We ran SCAN on O6PbSr2Ti (space group P4/mmm) and found that its calculated band gap is 0.40 eV.
We ran LDA on Cd2MgSSe2 (space group Imm2) ((001) biaxial strain, ε = -3.6%) and found that its energy relative to the unstrained cell is 10.66 meV/atom and its mean in-plane stress, positive in tension is -1.907 GPa.
When InN2Sc (space group P3m1) is calculated with PBE, the lowest optical phonon at the zone centre (negative if imaginary) is 119.2 cm⁻¹ and the mean electronic relative permittivity is 6.964.
We ran PET-MAD-S 1.6 (machine-learned potential) on HfN4TiZr2 (space group Imm2) ((001) biaxial strain, ε = -0.75%) and found that its energy relative to the unstrained cell is 2.329 meV/atom and its mean in-plane stress, positive in tension is -4.433 GPa.
When Y2Se2HI (space group Pmm2) (-3% biaxial strain in the (010) plane) is calculated with PBE (remark: doubtful: the gap is so narrow that the bands may be crossed or inverted), the calculated smallest direct gap is 0.104 eV.
We ran LDA on As3Ga7InP5 (space group Cm) (+2% uniaxial deformation along [010]) and found that its calculated band gap is 0.54 eV.
In experiments on Al2Cu (θ, I4/mcm), the density is 4.36 g/cm³. We ran PBEsol on Al2Cu (space group P4/mmm) and found that its density is 4.100 g/cm³, its mean distance to the nearest neighbour is 2.491 Å, its lattice constant a is 4.087 Å, its lattice constant c is 2.849 Å and its shortest distance from Cu to another atom is 2.491 Å.
We ran PBEsol on an ultrathin sheet of Se2Zr and found that its energy of formation is -1.33 eV/atom.
We ran PBE+D3(BJ) on MoNbSe4 (space group P-6m2) (4 GPa) and found that its change in volume is -6.195 %.
When ScY (space group P-6m2) is calculated with LDA, the volume is 26.1 Å³/atom.
When ScNbCo2Bi2 (space group R3m) is calculated with PBEsol, the calculated smallest direct gap is 1.147 eV.
When VN (space group P63/mmc) (-1% biaxial strain in the (0001) plane) is calculated with PET-OMat-S (machine-learned potential), the lowest optical phonon at the zone centre (negative if imaginary) is 238.9 cm⁻¹.
We ran EAM (force field) on CoFe2Ni3Pd2 (space group C2/m) and found that its lowest optical phonon at the zone centre (negative if imaginary) is 74.47 cm⁻¹.
Experiment gives Ru (P63/mmc) a C13 of 167.3 GPa, a C33 of 626 GPa (single crystal, 295 K, picosecond acoustics) and a C44 of 180.6 GPa (hexagonal, single crystal, 298 K). When hcp Ru (space group P63/mmc) is calculated with PBEsol, the elastic constant C13 is 194.9 GPa, the elastic constant C33 is 704.6 GPa and the elastic constant C44 is 206.0 GPa.
We ran PBE on Al2As4Ga3Sb (space group R3m) and found that its energy of formation is -0.34 eV/atom.
When LaYO3 (space group P3m1) is calculated with SCAN, the mean electron mass is 1.16 m_e.
When B2NP (space group P3m1) ((11-20) plane strained biaxially by +2%, remaining dimensions unchanged) is calculated with GW (G0W0@PBE), the calculated band gap is 1.30 eV.
We ran Stillinger-Weber (force field) on HgTe2Zn (space group R3m) ((0001) plane strained biaxially by +3%, remaining dimensions unchanged) (remark: without LO-TO splitting) and found that its top optical phonon is 250 cm-1.
We ran optB88-vdW on Ge3N8PbSiSn (space group Pm) and found that its energy of formation is 0.05 eV/atom.
When Al2AsP (space group P-4m2) (+2% axial strain along [110] at fixed cross-section) is calculated with PBE, the energy relative to the unstrained cell is 3.083 meV/atom and the uniaxial stress, positive in tension is 2.258 GPa.
When CdZn (space group P-6m2) is calculated with LDA, the volume is 17.4 Å³/atom.
When PdSnY (space group F-43m) is calculated with r2SCAN+rVV10, the density of states within about 0.2 eV of the Fermi level is 1.014 states/eV per atom and the mean Fermi velocity is 3.195 10⁵ m/s.
As measured, ILi (Fm-3m) has a volume of 27.00 Å³/atom (diffraction). We ran PBE on wurtzite ILi and found that its volume is 33.4 Å³/atom.
We ran PBE on Bi2CrV (space group P-3m1) and found that its net moment is 1.25 μB/atom.
When C3Si5 (space group Pm) is calculated with PET-OMAD-S (machine-learned potential), the volume is 12.4 Å³/atom.
When W2Mo2S3Se5 (space group Pm) (+2.4% biaxial strain in the (001) plane) is calculated with PBE+D3(BJ), the lattice constant a is 5.723 Å, the lattice constant b is 3.309 Å, the lattice constant c is 12.46 Å, the density is 7.396 g/cm³, the mean distance to the nearest neighbour is 2.472 Å and the shortest distance from W to its first shell of neighbours is 2.413 Å.
When MgSiO3 (enstatite, Pbca) at ambient pressure is measured, the band gap is 8.8 eV (300 K, normal-incidence specular reflectance). We ran HSE06@PBE on MgSiO3 (space group C2/m) (at 6 GPa) and found that its calculated band gap is 6.58 eV.
When Pt (Fm-3m) is measured, the bulk modulus is 278 GPa (compressibility). When face-centered cubic Pt is calculated with PBEsol, the bulk modulus is 299 GPa.
When Ga3In5Te8 (space group C2) ((100) plane strained biaxially by +1.6%, remaining dimensions unchanged) is calculated with HSE06@PBE, the calculated smallest direct gap is 0.890 eV.
When rhombohedral BaO3Ti (space group R3m) (+1.6% axial strain along [0001] at fixed cross-section) is calculated with GLLB-SC (remark: doubtful), the hole mass (harmonic mean over directions) is 1.606 m_e.
When CdCl4Hg (space group C2/m) is calculated with PBE+D3(BJ), the volume is 25.6 Å³/atom.
When B2NbTa (space group R-3m) (with the lattice vectors of TaNbC2) is calculated with PBE, the mean distance to the nearest neighbour is 2.240 Å and the mean distance from the B site to its 6 nearest neighbours is 2.241 Å.